DFT results

Crystal & Symmetry & Case & Functional & Remark & E_vac − E_CBM [eV] & expt. \\
\hline
Cd2SeTe & P3m1 & (11-20) face, t_film = 6.7 Å & PBEsol & - & 3.91 & - \\
In2Ga2P3As & R3m & (11-20) face, t_film = 4.1 Å & PBE & - & 3.61 & - \\
SnSSe & Cm & isolated sheet, layer count 2 & PBE+D3 & doubtful & 5.18 & - \\
Pt6TeSe10S & - & isolated sheet & HSE06 & doubtful & 4.08 & - \\
MgZn4O5 & I-4 & (100) surface, 10.8 Å film & PBEsol & - & 4.84 & Zn0.8Mg0.2O (P63mc): electron affinity = 3.7 eV (film, UPS and UV-vis Tauc gap) \\
B3 ZnO & - & (110) face, t_film = 9.8 Å & LDA & - & 5.31 & ZnO (P63mc): electron affinity = 4.35 eV (approximate) \\
chalcopyrite CuAlS2 & I-42d & (110) surface, 7.5 Å film & PBEsol & - & 3.80 & - \\
hexagonal LiIO3 & - & (10-10) face, t_film = 18.7 Å & PBEsol & - & 3.23 & - \\
cubic CdF2 & - & (110) face, t_film = 9.5 Å & r2SCAN+D3(BJ) & - & 4.00 & CdF2 (fluorite, Fm-3m): electron affinity = 4 eV (single crystal, photoemission yield) \\
ZnTiO2Cl2 & - & isolated sheet & PBEsol & doubtful & 5.38 & - \\
InTiF4 & P-43m & (110) face, t_film = 7.2 Å & PBEsol & - & 2.94 & - \\
HfSe2 & P2_1/c & (001) face, t_film = 6.6 Å & r²SCAN & - & 4.72 & - \\